DFT results

According to PBEsol+DMFT, tetragonal Cr2B has a largest lasting magnetic moment of any d shell in the paramagnetic regime of 0.204 Bohr magnetons, a maximum instantaneous local moment of a d shell of 1.911 Bohr magnetons and a quasi-particle mass in units of the bare band mass of 1.251. At the DFT-PBEsol level, HfSnPb [C2/m] (2 + 2 superlattice) shows a calculated bandgap of 0.00 eV. At the DFT-r2SCAN level, MgLuAu2Zn2 [P-3m1] shows a density of electronic states g(E) within roughly 0.4 eV on either side of the Fermi level of 0.388 states/eV per atom. At the WC level, Ga2 Pt2 Rh1 [Cmmm] shows a density of electronic states g(E) within roughly 0.4 eV on either side of the Fermi level of 0.316 states/eV per atom. According to PBEsol+D3, Ca1 Cu2 Mg1 [P4/mmm] has a density of electronic states g(E) within roughly 0.4 eV on either side of the Fermi level of 0.440 states/eV per atom. At the PET-MAD-S 1.6 (machine-learned potential) level, Ag1 Bi1 Sr1 [P6_3mc] shows an elastic stiffness constant C44 of 21.61 GPa, a Hill-averaged Poisson ratio of 0.201, an aggregate compressional wave velocity V_P of 2.852 km/s, an aggregate shear-wave velocity V_S of 1.745 km/s and a Debye temperature from elastic constants of 184.4 K. At the EV93 level, As1 Ba2 Bi1 Cu2 [P-3m1] (m/n superlattice, m = 2, n = 2) shows a calculated bandgap of 0.00 eV. According to DFT-HSE06, ordered YTa0.5Nb0.5O4 [P2/c] (m/n superlattice, m = 2, n = 2) has a strong-absorption onset (α = 10 μm⁻¹) of 5.737 eV, an optical reflectivity at a wavelength of 589 nm of 12.47 %, a n at 589 nm of 2.092, an imaginary part of the refractive index at 589 nm of 0.000, a n at 193 nm of 2.897 and an imaginary part of the refractive index at 193 nm of 0.587. At the r2SCAN+D3(BJ) level, Nb1 S1 Ta1 [P2_1/m] (m/n superlattice, m = 2, n = 2) shows a ρ of 10.08 g/cm3, an average distance from each atom to its closest neighbor of 2.567 Å, a lattice parameter a of 6.636 Å, a b-axis length of 3.317 Å, a unit cell dimension c of 9.161 Å and a β (conventional cell) of 90.01 degrees. At the PET-MAD-S 1.6 (machine-learned potential) level, Ag1 Au4 Nb1 [P4/mmm] shows an average volume per atom of 17.8 Å³ per atom. At the DFT-PBEsol level, MoPt3 [Pm-3m] shows an average volume per atom of 15.1 Å³ per atom. According to optB88-vdW, PdTe2 [P-3m1] has an elastic stiffness constant C33 of 56.11 GPa, an elastic stiffness constant C44 of 16.68 GPa, a Hill-averaged Poisson ratio of 0.311, an aggregate compressional wave velocity V_P of 3.275 km/s, an aggregate shear-wave velocity V_S of 1.715 km/s and a Debye temperature from elastic constants of 191.5 K. In experiments on PdTe2 (P-3m1), the Debye temperature is 212 K (layered transition metal dichalcogenide, single crystal, calorimetric, relaxation calorimetry). According to DFT (LDA), Al8 Co1 Fe2 Mn1 [P4/mmm] (m/n superlattice, m = 1, n = 1) has a density of electronic states g(E) within roughly 0.4 eV on either side of the Fermi level of 0.485 states/eV per atom, a near-E_F spin polarization of -26.71 % and a maximum atom-resolved spin moment of 0.882 Bohr magnetons. At the OFR2 level, Ca1 O2 [I4/mmm] shows an E_form of -2.02 eV/atom. When Ca1 O2 (I4/mmm) is measured, the formation enthalpy is -157.5 kcal/mol, or -2.277 eV/atom (CaC2 type, 298 K). According to PET-MAD-S 1.6+D3(BJ) (machine-learned potential), As2 Cd1 [I4_122] has a bulk modulus B of 44 GPa. According to PBEsol+DMFT, Co3 Ir1 [Imm2] has a largest lasting magnetic moment of any d shell in the paramagnetic regime of 0.699 Bohr magnetons, a maximum instantaneous local moment of a d shell of 1.621 Bohr magnetons and a quasi-particle mass in units of the bare band mass of 2.018. At the MACE-MPA-0 (machine-learned potential) level, Cr4 Hf1 Nb1 [F-43m] shows an average volume per atom of 14.6 Å³ per atom. At the MACE-MPA-0 (machine-learned potential) level, Co1 Ga1 Mn1 Mo1 [F-43m] shows a bulk modulus B of 185 GPa. At the DFT-HSE06 level, Mo2 Ni1 Pt1 [Pmm2] (m/n superlattice, m = 1, n = 1) shows a calculated bandgap of 0.00 eV. At the PET-OMat-S (machine-learned potential) level, Fe3 W1 Zr2 [R-3m] shows an average volume per atom of 15.1 Å³ per atom. According to DFT-PBEsol, ordered CuAl0.5Ga0.5O2 [P2/m] (m/n superlattice, m = 1, n = 1) has a bulk modulus B of 175 GPa. At the r2SCAN+rVV10 level, Nb2Ta2Co6AgIr [R3m] (2 + 2 superlattice) shows a net spin moment of 0.90 μB/atom. At the PET-OMAD-S (machine-learned potential) level, In3 Ir4 Pb3 [P2/m] (m/n superlattice, m = 1, n = 1) shows an average volume per atom of 20.4 Å³ per atom. At the DFT-HSE06 level, Bi1 In4 [P-3m1] (remark: doubtful: differences from other cells or methods may come from unequal k-meshes, smearings or other settings) shows a density of electronic states g(E) within roughly 0.4 eV on either side of the Fermi level of 0.412 states/eV per atom.